Calculated properties

At the MACE-MPA-0 (machine-learned potential) level, La4Zr2SiO12 (R-3) shows an E_f of -3.4 eV atom⁻¹.
At the LDA level, InGaSc2O6 (Cm) (remark: doubtful: it includes the strain energy of another functional's geometry) shows an E_f of -2.9 eV atom⁻¹.
According to SevenNet-l3i5 (machine-learned potential), LaSc2BiO6 (R3) has an E_f of -2.9 eV atom⁻¹.
According to revPBE, LaIrGe3 (I4mm) (remark: doubtful: it includes the strain energy of another functional's geometry) has an E_f of -0.7 eV atom⁻¹.
According to PBEsol, beta-antimony dioxide (C2/c) has an E_f of -1.4 eV atom⁻¹. When Sb2O4 (phase not stated) is measured, the formation enthalpy is -907.5 kJ/mol (298 K).
According to PBEsol, Ga2Al2SiO8 (Cm) has an E_f of -2.6 eV atom⁻¹.
At the rVV10 level, Sn2PtS3Se3 (Cm) shows an E_f of -0.4 eV atom⁻¹.
At the LDA level, CuScAsCl (R3m) shows an E_f of -0.8 eV atom⁻¹.
At the SevenNet-l3i5 (machine-learned potential) level, ordered PdGe0.5Si0.5 (Pmn21) shows an E_f of -0.5 eV atom⁻¹.
According to r2SCAN, a free-standing 2D crystal of Sn2GeTe6 has an E_f of 0.0 eV atom⁻¹.
At the PET-MAD-S 1.6 (machine-learned potential) level, ordered TaAs0.5P0.5 (Imm2) shows an E_f of -0.8 eV atom⁻¹.
According to LDA, niobium gallium carbide (Nb2GaC) (P63/mmc) has an E_f of -0.6 eV atom⁻¹.
According to PBE, Pb4SnSe5 (R-3m) (remark: doubtful: it includes the strain energy of another functional's geometry) has an E_f of -0.5 eV atom⁻¹.
At the LDA level, Hf2SnS6 (C2/m) (remark: doubtful: it includes the strain energy of another functional's geometry) shows an E_f of -1.3 eV atom⁻¹.
At the PET-MAD-S 1.6 (machine-learned potential) level, a free-standing 2D crystal of SnBiSbTe4 (R3m) (1 ML) (remark: doubtful: it includes the strain energy of another functional's geometry) shows an E_f of -0.2 eV atom⁻¹.
At the PBEsol level, Co3Pd (Imm2) shows an E_f of 0.1 eV atom⁻¹.
According to PBEsol, InGaNSb (P3m1) has an E_f of 0.1 eV atom⁻¹.
According to PBEsol, TaNb2C3 (I4/mmm) has an E_f of -0.7 eV atom⁻¹.
At the rSCAN level, Ga2AlInO6 (R3) (remark: doubtful: it includes the strain energy of another functional's geometry) shows an E_f of -2.3 eV atom⁻¹.
According to PBEsol, Tl2VCS (P-6m2) has an E_f of 0.3 eV atom⁻¹.
At the PBEsol level, bismuth oxysulphide (Bi2O2S) (I4/mmm) shows an E_f of -1.0 eV atom⁻¹.
According to PBE, rock-salt titanium(IV) carbide (Fm-3m) (remark: doubtful: it includes the strain energy of another functional's geometry) has an E_f of -0.9 eV atom⁻¹. As measured, it has a formation enthalpy of -184.1 kJ/mol (298.15 K, oxygen bomb calorimetry).
According to r²SCAN+D3(BJ), Rb3Au3Sb2 (R-3m) has an E_f of -0.5 eV atom⁻¹.
According to PET-MAD-S 1.6 (machine-learned potential), tetragonal molybdenum monoboride has an E_f of -0.5 eV atom⁻¹. As measured, it has a formation enthalpy of -104 kJ/mol, or -0.538 eV per atom (at 298 K).